1. KTl2MnF6 (space group P-1): PBE+U volume per atom 18.7 Å³/atom
2. wurtzite InN (space group P63mc), +3% uniaxial strain along [0001]: r²SCAN volume per atom 15.9 Å³/atom; vs expt.: unstrained InN (P63mc): volume 15.39 Å³/atom (diffraction)